Simulation summary

We ran DFT (PBE) on ordered Sn0.75Si0.25C (P-43m) ((001) in-plane biaxial strain of +2.4%) and found that its computed band gap is 1.4 eV.
We ran DFT (PBEsol) on Li4SrSe2I2 (P4/mmm) (+2% uniaxial strain along [110]) and found that its computed band gap is 2.0 eV.
When SnMgF4 (Pmn21) is calculated with HSE06@PBE, the computed band gap is 4.8 eV.
We ran PBE0@PBE on Ca2H3PO6 (P-62m) (uniaxial strain ∥ [0001]: +3.6%) and found that its computed band gap is 4.2 eV.
When SnSrBr4 (P4/nmm) (under 1 GPa) is calculated with PBE0@PBE, the computed band gap is 4.0 eV.
When ZnMgNBr (R3m) is calculated with RPBE+D3, the computed band gap is 1.0 eV.
We ran rev-vdW-DF2 on ZrVW (Imma) and found that its computed band gap is 0.0 eV.
We ran HSE06@PBE on SiGeN2O (Cc) (uniaxial strain ∥ [100]: -2%) and found that its computed band gap is 5.3 eV.
We ran HSE06@PBE on ferruccite (NaBF4) (Cmcm) (+2.4% shear strain between [010] and [001]) and found that its computed band gap is 10.3 eV.
When Al3TiC3 (P63/mmc) ((0001) in-plane biaxial strain of +2%) is calculated with DFT (r2SCAN), the computed band gap is 0.0 eV.
When tetragonal BiOCl (P4/nmm) (under 2 GPa) is calculated with HSE06@PBE (remark: doubtful: the step to a band edge, which was taken from another method's bands, may not hold here), the computed band gap is 3.7 eV. Experimentally, BiOCl (P4/nmm) at ambient pressure has a band gap of 3.22 eV.
When Sn3Si4C3Ge4 (R3m) (under 2 GPa) is calculated with rVV10, the computed band gap is 0.0 eV.
When Bi2OSe2 (P4/nmm) is calculated with PBEsol+D3(BJ), the computed band gap is 0.7 eV.
We ran DFT (PBE) on ZnCdSSe (P3m1) ((0001) in-plane biaxial strain of +2%) and found that its computed band gap is 1.1 eV. Experiment gives Cd0.5Zn0.5S0.5Se0.5 (wurtzite, P63mc) a band gap of 2.43 eV (film, 300 K, optical transmission).
When ordered CdS0.5Se0.5 (P4/mmm) (uniaxial strain ∥ [001]: +1.6%, transverse dimensions constant) is calculated with r2SCAN+D4 (remark: doubtful: so small a gap may close between the k-points), the computed band gap is 0.0 eV.
We ran DFT (PBEsol) on Sn2CaSrO6 (P4/mmm) and found that its computed band gap is 1.5 eV.
When Cd2As3I (C2/c) is calculated with hybrid DFT (HSE06), the computed band gap is 1.5 eV.
When BiSbSe2Te (R3m) is calculated with HSEsol, the computed band gap is 0.6 eV. Measurements on BiSbSe2Te (alloy, R-3m) find a band gap of 0.26 eV (5 K, onset of infrared transmittance).
When PbSrAsI (Pmm2) is calculated with HSE06@PBE, the computed band gap is 0.6 eV.
When a nanosheet of Sc2Ge2S5 is calculated with hybrid DFT (HSE06), the computed band gap is 1.5 eV.
When CdAl4 (R-3m) (+1% uniaxial strain along [11-20]) is calculated with DFT (PBE), the computed band gap is 0.0 eV.
When Rb2Mg2SbBi (P4mm) is calculated with PBE+SOC, the computed band gap is 0.3 eV.
When Zn3Sb2 (Pn-3m) is calculated with r2SCAN+D3(BJ), the computed band gap is 0.0 eV.
When a nanosheet of Ge2PBr (biaxial strain ε∥ = -2%) is calculated with GLLB-SC, the computed band gap is 1.5 eV.